Simulation summary

[r2SCAN+rVV10] TaVSbTe₆ [P1̄, triclinic]: volume = 29.1 Å^3/atom
[DFT (r2SCAN)] Ta₉N₈ [P6̄m2, hexagonal]: formation energy from the elements = -1.12 eV atom⁻¹
[r2SCAN+rVV10] Bi2ZrO5 [R-3m]: total magnetic moment per atom = 0.00 μB per atom
[DFT (r2SCAN)] Mg2CoCu3 [P-43m] (remark: the magnetic order is undecided): maximum atomic magnetic moment μ_max = 1.84 Bohr magnetons, magnetization = 0.00 T, absolute value of the spin polarization at EF = 0.00 %, E(lowest non-FM order) − E(FM) = -3.1 meV per magnetic atom
[r2SCAN+rVV10] rock-salt ZrS [Fm-3m]: formation energy from the elements = -1.61 eV atom⁻¹
[r2SCAN+rVV10] Mg₄Si₂O₇(OH)₂·H₂O(110) surface [Cm, monoclinic]: specific surface energy = 0.81 J m⁻²
[DFT (r2SCAN)] FeRu4AlB2 [P-6m2]: volume = 11.8 Å^3/atom
[DFT (r2SCAN)] HfPd₆Ga(101) surface [P4/mmm, tetragonal]: specific surface energy = 1.80 J m⁻²
[r2SCAN+rVV10] BaHgSnTe4 [I222]: density = 6.16 g/cm³, E_compound − E_competing phases = 22 meV atom⁻¹, cohesive energy (E_coh) = 3.06 eV atom⁻¹
[r2SCAN+rVV10] RhPS [Pca2₁, orthorhombic]: rigidity modulus = 115 GPa, E = 284 GPa
[r2SCAN+rVV10] tantalum trisulfide [P2₁/m, monoclinic]: volume = 18.1 Å^3/atom; vs measured: TaS3 (C2/m): volume = 19.46 Å³/atom (293 K, diffraction)
[r2SCAN+rVV10] KTlBr4 [Pnma], (210) surface (remark: perhaps lowered by a distortion): specific surface energy = 0.14 J m⁻²
[DFT (r2SCAN)] Y₂Cr₃Sn₅ [P4/mmm, tetragonal]: theoretical electronic band gap = 0.00 eV
[r2SCAN+rVV10] GeB₂Se₅ [P4₂/mcm, tetragonal]: total magnetic moment per atom = 0.00 μB per atom
[r2SCAN+U] vanadium(III) oxyfluoride [P1, triclinic]: total magnetic moment per atom = 0.00 μB per atom
[r2SCAN+rVV10] NdS2 [P21/c] (remark: 4f moments left out): total magnetic moment per atom = 0.00 μB per atom
[DFT (r2SCAN)] PtAu₂O₅ [P2₁/m, monoclinic]: density = 10.27 g/cm³, E_compound − E_competing phases = 85 meV atom⁻¹, cohesive energy (E_coh) = 3.58 eV atom⁻¹
[r2SCAN+rVV10] La₃NbS₅ [P6₃/m, hexagonal]: total magnetic moment per atom = 0.00 μB per atom
[DFT (r2SCAN)] TlCoO₂ [Cmc2₁, orthorhombic]: total magnetic moment per atom = 0.00 μB per atom
[DFT (r2SCAN)] Mn₂Al₅(101̄0) surface [P6₃/mmc, hexagonal]: work function Φ = 4.33 eV
[DFT (r2SCAN)] Ni3MnO6 [R3], start: r²SCAN: band gap of the r2SCAN starting point for G0W0 = 0.97 eV
[hybrid DFT (HSE06)] KBiTiReO6 [R3m]: maximum atomic magnetic moment μ_max = 1.40 Bohr magnetons, magnetization = 0.00 T, E(lowest non-FM order) − E(FM) = -70 meV per magnetic atom
[r2SCAN+U] FeMoF₆ [Imma, orthorhombic]: spin-spiral rotation angle per unit length = 256 ° per nm, spin-spiral period = 14 Å, spin-spiral turn angle between the closest neighbors that turn, measured from collinear alignment = 85 °
[DFT (r2SCAN)] Ba2GaO3 [P-1]: theoretical electronic band gap = 0.56 eV
[diffusion Monte Carlo on cohesion (with LDA's fixed nodes, against r2SCAN)] rock salt calcium selenide: change in cohesive energy on going from DFT to diffusion QMC = -0.08 eV atom⁻¹
[r2SCAN+rVV10] Ni₂InSb₃ [P3, trigonal]: total magnetic moment per atom = 0.00 μB per atom
[hybrid DFT (HSE06)] SmIn₅Al₆O₁₈ [Pmc2₁, orthorhombic]: density = 6.59 g/cm³, E_compound − E_competing phases = 60 meV atom⁻¹
[HSE06 fit to orders] CoMn₂WO₆ [R3, rhombohedral], transition: Néel: θCW (HSE06, fit to magnetic configurations) = -201 K
[DFT (r2SCAN)] TiTcO₄(100) surface [I4₁md, tetragonal]: ionization potential (IP) = 6.07 eV
[DFT (r2SCAN)] BaCdPF(101) surface [P4/nmm, tetragonal]: specific surface energy = 0.65 J m⁻²
[hybrid DFT (HSE06)] CsBiMn4Te3 [Amm2]: volume = 38.2 Å^3/atom
[DFT (r2SCAN)] Ba₃RhSe₅ [P6₃/mcm, hexagonal]: volume = 28.2 Å^3/atom